{"formula": "CsGaOSe", "sg": "Pmm2", "case": "at 4 GPa", "xc": "r2SCAN+D4", "volume [A^3/atom]": 23.3}
{"formula": "H4KN2Na", "sg": "Pm", "xc": "LDA", "volume [A^3/atom]": 10.6}
{"formula": "zinc-blende GaP", "case": "-1.2% biaxial strain in the (001) plane", "expt.": "unstrained GaP (F-43m): volume = 20.24 Å³/atom (diffraction)", "xc": "GFN1-xTB (tight binding)", "volume [A^3/atom]": 22.2}
{"formula": "AlGa6N8Sc", "sg": "C2/m", "xc": "GFN1-xTB (tight binding)", "volume [A^3/atom]": 10.5}
{"formula": "LiV8Ag3", "sg": "P4/mmm", "xc": "PBE", "volume [A^3/atom]": 15.1}
{"formula": "CoFeLa2O6", "sg": "P-1", "xc": "MACE-MPA-0 (machine-learned potential)", "volume [A^3/atom]": 12.3}
{"formula": "As4Ga5InN2", "sg": "Pm", "xc": "PET-OMAD-S (machine-learned potential)", "volume [A^3/atom]": 19.2}
{"formula": "CoNi4Si10", "sg": "I4/mmm", "case": "-2% biaxial strain in the (001) plane", "xc": "PBE", "volume [A^3/atom]": 13.1}
{"formula": "O2SnZn", "sg": "P2_1/m", "xc": "PET-OMat-S (machine-learned potential)", "volume [A^3/atom]": 16.4}
{"formula": "AgAl6Co2", "sg": "P4/mmm", "case": "at 4 GPa", "xc": "PBE", "volume [A^3/atom]": 15.8}
{"formula": "wurtzite InN", "sg": "P63mc", "case": "-1.5% uniaxial strain along [0001]", "expt.": "unstrained InN (P63mc): volume = 15.39 Å³/atom (diffraction)", "xc": "PBEsol", "volume [A^3/atom]": 15.3}
{"formula": "PtS2", "sg": "P-3m1", "expt.": "volume = 18.26 Å³/atom (diffraction)", "xc": "PBE+D3(BJ)", "volume [A^3/atom]": 17.3}
{"formula": "PbSe2Zn", "sg": "P-6m2", "case": "at 1.5 GPa", "xc": "rev-vdW-DF2", "volume [A^3/atom]": 29.2}
{"formula": "Cd3SSeTe", "sg": "Cc", "xc": "PBE", "volume [A^3/atom]": 30.5}
{"formula": "alpha-quartz SiO2", "sg": "P3221", "expt.": "volume = 12.58 Å³/atom (diffraction)", "xc": "MACE-MPA-0 (machine-learned potential)", "volume [A^3/atom]": 13.4}
{"formula": "Cd2Hg3ZnTe6", "sg": "P3m1", "case": "P3m1 order with 30% unlike pairs", "xc": "Stillinger-Weber (force field)", "volume [A^3/atom]": 32.8}